Simulation summary

| formula | symmetry | system | method | remark | result | observed |
|---|---|---|---|---|---|---|
| B20 AlPt | - | (0 0 1) face, t_film = 4.9 Å | r2SCAN | - | electronic DOS in a window of about ±0.2 eV centered on the Fermi energy 0.500 states/eV per atom | - |
| Ti2FeCoO6 | R3 | - | rSCAN | - | calculated band-gap energy 0.0 eV | - |
| ilmenite cadmium metastannate | #148 | - | PBEsol | doubtful | hole eff. mass (directional harmonic avg.) 2.465 m_e | - |
| AsP | R3m | - | rev-vdW-DF2 | - | B0 56 GPa | - |
| Heusler LiNi2Sn | - | (1 1 0) face, t_film = 6.4 Å | LDA | - | workfunction 4.4 eV | - |
| CuAu-I ordered As2GaIn | - | Ge_In defect, 1 out of 8 | PBE+D3(BJ) | doubtful: it includes the strain energy of another functional's geometry | substitution energy 0.9 eV | - |
| GeRu2Si | #123 | (1 1 0) face, t_film = 8.3 Å | PBE | doubtful: it includes the strain energy of another functional's geometry | surface formation energy 1.4 J m⁻² | - |
| AgCu4Al5 | Cm | neutral Ag-on-Cu antisite (next to 2 Ag, 7 Al and 3 Cu), 30-atom cell, from the pure elements | PBE | doubtful: it includes the strain energy of another functional's geometry | E_form 0.8 eV | - |
| dhcp cobalt metal | - | (0001) face, t_film = 13.9 Å | r2SCAN | - | electronic DOS in a window of about ±0.2 eV centered on the Fermi energy 0.697 states/eV per atom; spin polarization near EF -64.47 %; largest atomic spin magnetic moment 1.852 μ_B | - |
| MgO3Zn2 | #186 | neutral Va_Zn defect (site 1 of 2), supercell of 48 atoms | r2SCAN | - | avg. 1NN radial relaxation around the defect (+ outward, − inward) 0.187 angstrom; largest displacement magnitude among host-lattice atoms 0.208 angstrom | - |
| GeSSnTe | #160 | - | PBEsol | - | unit-cell parameter a 4.112 angstrom; lattice parameter c 20.53 angstrom; calculated density 5.817 g/cm^3; average nearest-neighbor distance 2.791 angstrom; closest atom–atom distance 2.746 angstrom | - |
| S3SeZn4 | #215 | - | PBEsol | - | calculated band-gap energy 1.6 eV | - |
| As3GaIn2 | #156 | (11-20) face, t_film = 6.3 Å | PBEsol | - | ionization potential 5.0 eV | - |
| PtPdSe4 | P21/c | I substituting for Se (site 2 of 2), 1 in 16 | PBEsol | - | calculated highest occupied to lowest unoccupied eigenvalue gap 0.000 eV | - |
| BeSe2Zn | #122 | (1 1 0) face, t_film = 5.8 Å | PET-MAD-S 1.6 (machine-learned potential) | - | surface formation energy 0.5 J m⁻² | - |
| C2GeSi9 | #1 | neutral Va_Si defect (site 9 of 9), vs. pure elements, 24 atoms/cell | PBEsol | - | E_form 2.0 eV | - |
| Hg5Se4Te | #119 | (1 0 0) face, t_film = 6.6 Å | r2SCAN | - | surface formation energy 0.2 J m⁻² | - |
| Mo3Se5Te | - | atomically thin sheet | PET-OMAD-S (machine-learned potential) | doubtful: the cell and its end members may not have kept one structure | ΔE_mix vs. isostructural 2D MoTe2 and 2D MoSe2 4.660 meV per atom | - |
| InGaB2N4 | Pm | - | HSE06@PBE | - | calculated band-gap energy 3.0 eV | - |
| α-gallium sesquioxide | #167 | (10-11) face, t_film = 6.2 Å | PBE | - | calculated lowest direct band-gap energy E_dir 2.849 eV | bulk Ga2O3 (corundum, R-3c): smallest direct gap 5.32 eV |
| titanium(IV) oxide | #137 | - | PBEsol | - | relative permittivity εr (electronic contribution, averaged over directions) 8.087; directionally averaged long-wavelength refractive index 2.844; optical anisotropy Δn (ne − no) -0.447 | TiO2 (phase not stated): refractive index 2.9 (at 488 nm, 298 K), size of the birefringence 0.287 (single crystal); TiO2 (rutile, P42/mnm): electronic permittivity 7 |
| MgSeTe2Zn2 | #8 | - | LDA | - | calculated width of the largest electronic gap close to EF 0.793 eV; calculated highest occupied to lowest unoccupied eigenvalue gap 0.793 eV | - |
| Al3Pb | #221 | - | PET-MAD-S 1.6 (machine-learned potential) | - | ΔEf 0.3 eV/atom | - |
| Ge2SSe | #11 | atomically thin sheet, 1L | LDA | - | calculated lowest direct band-gap energy E_dir 0.978 eV | bulk Ge2SSe (alloy, Pnma): smallest direct gap 1.38 eV (polarised absorption and photoreflectance) |